PdSeS in Pca21, biaxially strained by +3% in the (010) plane by rev-vdW-DF2 → volume per atom 19.5 Å3/atom
Ni-Mo compound NiMo in P4/mmm by PW91 → DOS near E_F (about ±0.2 eV) 1.052 states/eV per atom, mean Fermi speed 3.936 10⁵ m/s
Mo by GGA-PBE → single-crystal elastic constant C44 102.1 GPa, polycrystalline Poisson's ratio ν (Hill average) 0.300, longitudinal sound velocity v_l (polycrystalline) 6.420 km/s, transverse sound velocity v_t of the polycrystalline aggregate 3.431 km/s, elastic-constant Debye temperature T_D 455.1 K; vs lab value: C44 = 110 GPa (single crystal, 293 K, ultrasonic), Poisson's ratio = 0.307, longitudinal speed of sound = 6250 m/s (bcc), transverse speed of sound = 3.35 km/s (polycrystal, 295 K), Debye temperature = 450 K (calorimetric, low-temperature limit)
La-Al compound La3Al in Pm-3m, at the lattice parameters of La3Sn by GGA-PBEsol → bulk modulus 38 GPa